Calculated properties

crystal & space group & theory & V/N [Å³/atom] & experimental value \\
\hline
24R-SiC & R3m, rhombohedral & HSE & 10.3 & volume 10.37 Å³/atom (24-layer polytype, diffraction) \\